DFT results

| formula | symmetry | case | theory | remark | result | lab value |
|---|---|---|---|---|---|---|
| InBN2 | Amm2, no. 38 | - | rVV10 | - | density 4.701 g/cm³; mean distance to the nearest neighbour 1.659 Å; lattice constant a 6.496 Å; lattice constant b 2.801 Å; lattice constant c 17.89 Å; mean distance from the In site to its 3 nearest neighbours 2.154 Å | - |
| CuCd | Pm-3m | +1% biaxial strain in the (001) plane | r²SCAN | - | calculated band gap 0.0 eV | - |
| ZrAsBr | - | isolated sheet, ΔL/L0 = +2.4% along the in-plane direction orthogonal to a shortest lattice vector, other dimensions clamped | PBEsol | doubtful | ionization energy 5.2 eV | - |
| FeCoPtNi | Pmmm | - | PBEsol | - | net moment 1.4 μB/atom | Fe0.25Co0.25Ni0.25Pt0.25 (alloy, Fm-3m): saturation moment per atom 1.456 μB (50 K, isothermal magnetization curve) |